Computed values

[PBEsol] RP-phase Sr₂ZrO₄, sp. gr. P42/ncm, zero external stress, indexed on the ideal Ruddlesden-Popper cell, b ≥ a: lattice constant a = 4.139 Å, lattice constant b = 4.139 Å, lattice constant c = 12.416 Å, volume per formula unit = 106.38 Å³
[r2SCAN] wurtzite AlN with Lu on 16.7% of the cation sites, (0001) film at -3% biaxial strain, one quasi-random Al40Lu8N48 cell (remark: not checked against measurements): lattice constant a = 3.115 Å, lattice constant c = 5.175 Å
[r2SCAN] La4C2Br5 (space group Immm), axes a < b < c (remark: without dispersion, so weakly bound layers or chains may lie too far apart): lattice constant a = 4.034 Å, lattice constant b = 8.337 Å, lattice constant c = 18.371 Å
[r²SCAN+rVV10] layered hexagonal (held flat) GaN with B on 16.7% of the cation sites, clamped to the wurtzite phase's (0001) plane at +3% biaxial strain, one quasi-random Ga40B8N48 cell (remark: not checked against measurements): lattice constant a = 3.162 Å, lattice constant c = 5.030 Å
[LDA] wurtzite AlN co-doped with Be (16.7% of cation sites) and Ge (16.7% of cation sites), σ = 0, single SQS configuration, Al₃₂Be₈Ge₈N₄₈ (remark: not checked against measurements): lattice constant a = 3.048 Å, lattice constant c = 4.904 Å
[r²SCAN+rVV10] superlattice of alternating rutile TiO₂ and HfO₂ layers in the (001) orientation, 1 and 3 cation planes in turn, stress-free, space group Cmmm, the ideal rutile cell's axes a ≤ b (remark: not checked against measurements): lattice constant a = 4.762 Å, lattice constant b = 4.762 Å, lattice constant c = 3.154 Å, volume per formula unit = 35.76 Å³, largest deviation of a cell angle from 90° = 0.1 degrees
[LDA] zinc blende Al0.75Sc0.25N with Ti on 12.5% of the cation sites and compensating vacancies on 4.17% of the cation sites, stress-free, one quasi-random Al28Sc12Ti6N48 cell (remark: not checked against measurements): lattice constant a = 4.499 Å
[HSE06] GaN (wurtzite), Yb content 4.17% of cation sites, σ = 0, single SQS configuration, Ga₄₆Yb₂N₄₈ (remark: not checked against measurements): lattice constant a = 3.208 Å, lattice constant c = 5.199 Å
[r2SCAN] η-Sn₄Au (space group Ccce, no. 68), c < a < b setting: lattice constant a = 6.544 Å, lattice constant b = 11.950 Å, lattice constant c = 6.523 Å; vs expt.: a = 6.547, b = 11.757, c = 6.496 Å (X-ray diffraction, on the paper's own axes)
[PBEsol] zinc blende ZnO with Be on 33.3% of the cation sites, stress-free, one quasi-random Zn32Be16O48 cell (remark: not checked against measurements): lattice constant a = 4.289 Å
[r2SCAN] Ca+Zr co-substituted AlN in the zinc blende structure (cation site fractions: Ca 8.33%, Zr 8.33%), σ = 0, single SQS configuration, Al₄₀Ca₄Zr₄N₄₈ (remark: not checked against measurements): lattice constant a = 4.490 Å
[PBEsol] Mg+Si co-substituted AlN in the zinc blende structure (cation site fractions: Mg 25%, Si 25%), σ = 0, single SQS configuration, Al₂₄Mg₁₂Si₁₂N₄₈ (remark: not checked against measurements): lattice constant a = 4.397 Å
[r²SCAN+rVV10] layered hexagonal AlN alloyed with In (33.3% of the cation sublattice), flat layers imposed, lattice-matched in plane to wurtzite (0001), biaxially strained by -1%, one SQS supercell (Al₃₂In₁₆N₄₈) (remark: not checked against measurements): lattice constant a = 3.209 Å, lattice constant c = 5.062 Å
[HSE06] wurtzite AlN with La on 16.7% of the cation sites, with the dopants filling whole columns along c, stress-free, Al40La8N48 cell (remark: not checked against measurements): lattice constant a = 3.245 Å, lattice constant c = 5.180 Å
[r²SCAN+rVV10] anatase polymorph of TiO₂ with 1 O-site vacancy and substitution of 2 Ti by Al per 8 formula units, P1̄, one SQS, σ_ij = 0, ideal anatase frame with a ≤ b (remark: not checked against measurements; the anatase cell is partly reconstructed): lattice constant a = 3.404 Å, lattice constant b = 3.623 Å, lattice constant c = 10.293 Å, volume per formula unit = 30.90 Å³, largest deviation of a cell angle from 90° = 12.6 degrees
[LDA] polar orthorhombic (Pca21) Hf0.5Zr0.5O2 with Ce on 12.5% of the cation sites, (001) film at +2% biaxial strain, one quasi-random Hf14Zr14Ce4O64 cell (remark: not checked against measurements): lattice constant a = 5.335 Å, lattice constant b = 5.151 Å, lattice constant c = 5.005 Å